Simulation summary

compound, symmetry, theory, remark, result, lab value
AlReO4, #65, DFT-r2SCAN, -, maximum local magnetic moment 0.25 Bohr magnetons; μ0M 0.00 T; modulus of the electron spin polarization P(EF) 0.00 %; energy of the lowest non-ferromagnetic order relative to the ferromagnetic state -366 meV per magnetic atom, -
Sc3MgC, #221, DFT-r2SCAN, the magnetic order is undecided, maximum local magnetic moment 0.15 Bohr magnetons; μ0M 0.11 T; modulus of the electron spin polarization P(EF) 24 %, -
Ca2CoMnN2, P42/mnm, DFT-r2SCAN, -, maximum local magnetic moment 2.94 Bohr magnetons; μ0M 0.00 T; modulus of the electron spin polarization P(EF) 0.00 %, -
Ti10O13N3, #63, DFT-r2SCAN, the magnetic order is undecided, maximum local magnetic moment 0.28 Bohr magnetons; μ0M 0.05 T; modulus of the electron spin polarization P(EF) 49 %; energy of the lowest non-ferromagnetic order relative to the ferromagnetic state 0.0 meV per magnetic atom, -
LiNi12O13, #12, DFT-r2SCAN, -, maximum local magnetic moment 1.60 Bohr magnetons; μ0M 0.00 T; modulus of the electron spin polarization P(EF) 0.00 %; energy of the lowest non-ferromagnetic order relative to the ferromagnetic state -125 meV per magnetic atom, -
FeIr, #123, DFT-r2SCAN, -, maximum local magnetic moment 3.22 Bohr magnetons; μ0M 0.00 T; modulus of the electron spin polarization P(EF) 0.00 %; energy of the lowest non-ferromagnetic order relative to the ferromagnetic state -120 meV per magnetic atom, -
L12 Fe3Ge, -, DFT-r2SCAN, -, maximum local magnetic moment 2.73 Bohr magnetons; μ0M 1.85 T; modulus of the electron spin polarization P(EF) 19 %; energy of the lowest non-ferromagnetic order relative to the ferromagnetic state 157 meV per magnetic atom, "ordered moment 2.2 μB (for Fe, magnetization and Mossbauer spectroscopy), saturation moment per atom 1.65 μB (cubic)"
MgTi2O4, #160, DFT-r2SCAN, -, maximum local magnetic moment 0.63 Bohr magnetons; μ0M 0.00 T; modulus of the electron spin polarization P(EF) 0.00 %; energy of the lowest non-ferromagnetic order relative to the ferromagnetic state -11 meV per magnetic atom, -
La4RhH12, #229, DFT-r2SCAN, -, maximum local magnetic moment 0.50 Bohr magnetons; μ0M 0.00 T; modulus of the electron spin polarization P(EF) 0.00 %; energy of the lowest non-ferromagnetic order relative to the ferromagnetic state -15.2 meV per magnetic atom, -
Ti3Cr2Ge3, P63/mcm, DFT-r2SCAN, -, maximum local magnetic moment 2.58 Bohr magnetons; μ0M 0.00 T; modulus of the electron spin polarization P(EF) 0.00 %; energy of the lowest non-ferromagnetic order relative to the ferromagnetic state -210 meV per magnetic atom, -
Fe2Cr3O12, #148, r2SCAN+U, -, maximum local magnetic moment 3.98 Bohr magnetons; μ0M 0.00 T; energy of the lowest non-ferromagnetic order relative to the ferromagnetic state -8 meV per magnetic atom, -
LaGd4Y3O8Te2F4, #99, DFT-HSE06, -, maximum local magnetic moment 6.87 Bohr magnetons; μ0M 0.00 T; energy of the lowest non-ferromagnetic order relative to the ferromagnetic state -2 meV per magnetic atom, -